Calculated properties

Calculations on BaSrFeBiO6 (F-43m) (at 2 GPa) with SevenNet-0 (machine-learned potential) (remark: not the ground state) yield a V/N of 14 Å3/atom.

Calculations on MgZnO₂ (R-3m, #166) (-1.5% uniaxial strain along [11-20]) with PBEsol+D3 yield a V/N of 9 Å3/atom.

Calculations on Ta5NbC2N4 (Cm) (-1.5% uniaxial strain along [001]) with DFT-PBE yield a V/N of 12 Å3/atom.

With PET-OMat-S+D3(BJ) (machine-learned potential), we obtain for 4H-carborundum (-1.6% biaxial strain in the (0001) plane) a V/N of 10 Å3/atom. In the lab, unstrained SiC (24-layer polytype, R3m) shows a volume of 10.37 Å³/atom (diffraction).